NbW3 [Pm-3n]
functional: DFT-r2SCAN
density of states within about 0.4 eV of the Fermi level: 0.669 states/eV per atom
highest zone-centre vibration of the computed cell: 252.9 cm⁻¹
energy of mixing from W and Nb in the Pm-3n structure: 77.94 meV/atom

CrC [Fm-3m]
functional: r²SCAN+rVV10
density of states within about 0.4 eV of the Fermi level: 0.559 states/eV per atom
spin polarisation near the Fermi level: 75.60 %
largest spin moment on one atom: 1.993 μB

cubic CO3Ta4 [Pm-3m]
functional: DFT-PBEsol
density of states within about 0.4 eV of the Fermi level: 0.558 states/eV per atom
highest zone-centre vibration of the computed cell: 543.5 cm⁻¹

orthorhombic Ag2Cu2LaLuZn6 [Imm2], +0.8% biaxial strain parallel to (010)
functional: DFT-r2SCAN
density of states within about 0.4 eV of the Fermi level: 0.457 states/eV per atom
energy relative to the unstrained cell: 1.062 meV/atom
mean in-plane stress, positive in tension: 1.172 GPa

orthorhombic CNNb3O [Imm2]
functional: DFT-PBEsol
density of states within about 0.4 eV of the Fermi level: 0.192 states/eV per atom
shear modulus (Hill average): 155.3 GPa
Young's modulus (Hill average): 393.6 GPa
highest zone-centre vibration of the computed cell: 727.6 cm⁻¹
energy of mixing from Nb3CN2 and Nb3CO2 in the Amm2 structure: -46.23 meV/atom
Poisson's ratio (Hill average): 0.267

tetragonal ordered Ta0.5Nb0.5Ni2Al3 [I4/mmm]
functional: PBEsol+SOC
density of states within about 0.4 eV of the Fermi level: 0.423 states/eV per atom

trigonal AlGa5PSb5 [P3m1], using the Ga5AlPAs5 cell parameters
functional: rev-vdW-DF2
density of states within about 0.4 eV of the Fermi level: 0.069 states/eV per atom

orthorhombic InPb [Fddd]
functional: DFT-r2SCAN
density of states within about 0.4 eV of the Fermi level: 0.481 states/eV per atom

hexagonal STi [P-6m2]
functional: DFT (LDA)
density of states within about 0.4 eV of the Fermi level: 0.372 states/eV per atom

monoclinic La6SSb3Se2 [C2/m]
functional: DFT (LDA)
density of states within about 0.4 eV of the Fermi level: 0.475 states/eV per atom

monoclinic Mo3NbTi2 [Pm]
functional: DFT-r2SCAN
density of states within about 0.4 eV of the Fermi level: 0.861 states/eV per atom

monoclinic Cd6S3Se2Te [C2/m]
functional: TM
density of states within about 0.4 eV of the Fermi level: 0.143 states/eV per atom

orthorhombic Mn6MoW2 [Fmmm]
functional: DFT-r2SCAN
remark: doubtful
density of states within about 0.4 eV of the Fermi level: 0.813 states/eV per atom
spin polarisation near the Fermi level: -38.18 %
highest zone-centre vibration of the computed cell: 284.1 cm⁻¹
largest spin moment on one atom: 3.175 μB

triclinic Cu3Nb2O8 [P-1]
functional: vdW-DF-cx
remark: not the ground state
density of states within about 0.4 eV of the Fermi level: 0.533 states/eV per atom
largest spin moment on one atom: 0.001 μB
measured: ordered moment 0.89 μB (for Cu, the larger of two copper sites' moments, at 1.6 K, by neutron diffraction, on a powder)

tetragonal Ag4EuMg2Sr5 [I4/mmm]
functional: LDA+U
density of states within about 0.4 eV of the Fermi level: 0.766 states/eV per atom
spin polarisation near the Fermi level: 0.35 %
largest spin moment on one atom: 6.775 μB

Ru2CuPtO8 [Immm], -0.5% biaxial strain in the (100) plane
functional: DFT-r2SCAN
density of states within about 0.4 eV of the Fermi level: 0.590 states/eV per atom
energy relative to the unstrained cell: 0.513 meV/atom
mean in-plane stress, positive in tension: -1.651 GPa

orthorhombic AgSbSn [Ima2]
functional: r²SCAN-L
remark: doubtful: the k-mesh, or the interpolation on it, may be too coarse
density of states within about 0.4 eV of the Fermi level: 0.466 states/eV per atom

hexagonal N2TaV [P-6]
functional: DFT-r2SCAN
density of states within about 0.4 eV of the Fermi level: 0.261 states/eV per atom

tetragonal IrMo4Rh3 [I4/mmm]
functional: DFT (LDA)
density of states within about 0.4 eV of the Fermi level: 0.651 states/eV per atom

SnGe5P6 [Cm], at 1.5 GPa
functional: DFT-r2SCAN
density of states within about 0.4 eV of the Fermi level: 0.063 states/eV per atom

orthorhombic Bi3Co4Mn3Ru2 [Imm2]
functional: HSE12s
density of states within about 0.4 eV of the Fermi level: 0.336 states/eV per atom
spin polarisation near the Fermi level: 25.46 %
largest spin moment on one atom: 4.427 μB

monoclinic ordered Sn1.5Ge0.5C [Cm]
functional: rev-vdW-DF2
density of states within about 0.4 eV of the Fermi level: 0.097 states/eV per atom

TiTa4NbC6 [P3m1]
functional: rSCAN
density of states within about 0.4 eV of the Fermi level: 0.304 states/eV per atom

trigonal GeSi9Sn2 [P3m1]
functional: DFT-r2SCAN
density of states within about 0.4 eV of the Fermi level: 0.098 states/eV per atom

monoclinic CuInTe2 [Cm]
functional: PBEsol+D3
density of states within about 0.4 eV of the Fermi level: 0.169 states/eV per atom

tetragonal Al8CoFeTi2 [I4/mmm]
functional: DFT-PBEsol
density of states within about 0.4 eV of the Fermi level: 0.470 states/eV per atom
spin polarisation near the Fermi level: 9.97 %
shear modulus (Hill average): 60.06 GPa
Young's modulus (Hill average): 154.9 GPa
elastic constant C11: 175.9 GPa
elastic constant C12: 108.1 GPa

Zr3WSSe7 [Pm]
functional: GFN1-xTB (tight binding)
remark: doubtful: it relaxed to a cell whose proportions differ from the given one's by over 8%
density of states within about 0.4 eV of the Fermi level: 0.685 states/eV per atom
shear modulus (Hill average): 14.04 GPa
Young's modulus (Hill average): 38.41 GPa
Poisson's ratio (Hill average): 0.368

cubic As4Ni3PdZn4 [P-43m]
functional: HSEsol
density of states within about 0.4 eV of the Fermi level: 0.282 states/eV per atom
energy of mixing from NiZnAs and PdZnAs in the F-43m structure: -0.231 meV/atom

Sc6Sn2SiTe3 [C2/m], at 1.5 GPa
functional: DFT-r2SCAN
density of states within about 0.4 eV of the Fermi level: 0.244 states/eV per atom

tetragonal AgAl4Cu [P4/mcc]
functional: DFT (LDA)
density of states within about 0.4 eV of the Fermi level: 0.317 states/eV per atom

Mn [Pm-3n]
functional: DFT-HSE06
density of states within about 0.4 eV of the Fermi level: 1.070 states/eV per atom

PdAu3 [Fmmm]
functional: WC
density of states within about 0.4 eV of the Fermi level: 0.346 states/eV per atom